DFT results

- Ge1 S1 Se1 Sr1 (Cmc2_1): r²SCAN+rVV10 magnetic moment 0.00 μ_B/atom
- HgWO4 (I41/amd): HSE06 average volume per atom 15.2 Å3/atom [experiment: HgWO4 (C2/c): volume = 13.47 Å³/atom (295 K, diffraction)]
- Ce1 O7 P2 (Pca2_1): r2SCAN magnetic moment 0.00 μ_B/atom
- Be1 Li1 N1 (P4/nmm): r2SCAN magnetic moment 0.00 μ_B/atom
- LaPdBi (P63mc): r2SCAN mass density 9.51 g/cc, energy above the lowest-energy combination of other phases 55 meV atom⁻¹, atomization energy per atom 4.49 eV per atom, D(EF) 0.07 per eV per atom
- Ag1 F4 Na1 (I4/mcm): r2SCAN magnetic moment 0.00 μ_B/atom
- Li1 Mn1 Sb1 (P4/nmm): r²SCAN, averaged at 300 K mean hole effective mass mh* 0.77 mₑ
- Cs1 Pd5 Te2 Tl1 (P4/mmm): phonons alone in PBEsol, at 300 K, with spin-orbit coupling phonon-limited electrical resistivity at room temperature including spin-orbit coupling 44.26 μΩ·cm, electron mean free path λ at room temperature (with SOC) 6.1 nm
- Cr1 La1 S4 Sr1 (I4mm): r²SCAN+rVV10 largest atom-resolved magnetic moment 2.56 μB, saturation magnetization 0.00 T, lowest energy among non-FM spin configurations, referenced to FM -49 meV per magnetic atom
- RaSbO3 (Fm-3m): r²SCAN+rVV10 formation enthalpy -2.22 eV per atom
- Al16 Au7 Li6 (Fm-3m): PBEsol mass density 6.26 g/cc, D(EF) 0.33 per eV per atom
- WI6 (R-3): r²SCAN+rVV10 average volume per atom 36.3 Å3/atom